At the PET-OMat-S (machine-learned potential) level, the (11-20) surface plane of Se1 Sn2 Te1 (space group R-3m, #166) (4.3 Å film) shows a γ_surf of 0.1 J/m^2.
At the r2SCAN level, Ba2 Hf1 O6 Zr1 (space group P4/mmm, #123) (remark: doubtful) shows a harmonic mean of the directional hole effective masses of 1.262 m_e.
According to LDA, a sheet of CrCo3O8 (space group R-3m) (2 layers) has a mean density of states in a window of roughly ±0.2 eV centred on EF of 0.847 states/eV per atom and a maximum atom-resolved spin moment of 1.186 μ_B.
At the MACE-MPA-0 (machine-learned potential) level, a neutral H interstitial defect (H_i) in rhombohedral graphite (carbon) (under -0.75% of biaxial strain in the (0001) plane, 32-atom cell, from the pure elements) (remark: doubtful: it includes the strain energy of another functional's geometry) shows a formation enthalpy of 0.7 eV.
At the PET-OMat-S (machine-learned potential) level, ZrTi3Ge4Si4 (space group C222) shows a shear sound speed (polycrystalline) of 3.917 km s⁻¹ and a Debye temperature from elastic wave velocities of 513.5 K.
According to rigid-ion Morse (force field), Al2 O5 Sn1 (space group Cmcm, #63) has a V/N of 11 Å3/atom.
At the LDA (VWN) level, a sheet of 1T-VS2 (space group P-3m1) (2 layers) shows a mean density of states in a window of roughly ±0.2 eV centred on EF of 0.748 states/eV per atom.
According to PBE, Eu substituting for Ba in Ba2YCu3O8 (space group P4/mmm) (1 in 4) has an a-axis length of 3.890 angstrom, a lattice constant c of 11.61 angstrom, a ⟨dNN⟩ (dopant site, 8-fold coordination) of 2.585 angstrom and a ΔV/V (per-atom volumes) of -1.214 %.
According to PBE, the (100) surface plane of silica (space group I41/amd, #141) (7.1 Å film) has an ionisation energy of 7.2 eV. In the lab, SiO2 (amorphous) shows an ionisation energy of 9.4 eV.
According to r2SCAN, the (010) surface plane of hafnium titanate (space group P21/m, #11) (5.8 Å film) (remark: doubtful: it includes the strain energy of another functional's geometry) has a γ_surf of 0.5 J/m^2.
According to LDA, Ag9 Au1 In2 (space group P4/mmm, #123) has a mean density of states in a window of roughly ±0.4 eV centred on EF of 0.295 states/eV per atom.
According to PBE, M-YTaO4 (space group C2/c) has a V/N of 12 Å3/atom. In the lab, YTaO4 (P2/c) shows a volume of 12.25 Å³/atom (diffraction).
According to HSE06@PBE, the (001) surface of NaBiF6 (space group Fm-3m) (13.0 Å film) has an ionisation energy of 11.8 eV.
According to PW91, the (110) surface plane of N5 Sc4 Y1 (space group I4/mmm, #139) (4.6 Å film) has a CBM depth below vacuum of 2.5 eV.
According to r2SCAN, a neutral Si vacancy defect (VSi) (next to 8 Pd and 1 Pt) in Ge1 Pd5 Pt1 Si2 (space group P1, #1) (27-atom cell, from the pure elements) has a formation enthalpy of 2.7 eV.
According to PBE, neutral As on the Sb site (AsSb) (site 1 of 2) in Al2 As1 In2 Sb3 (space group Pmm2, #25) (32-atom cell) has an average nearest-neighbor outward relaxation at the defect site of -0.141 angstrom and a maximum change in position of a host atom of 0.163 angstrom.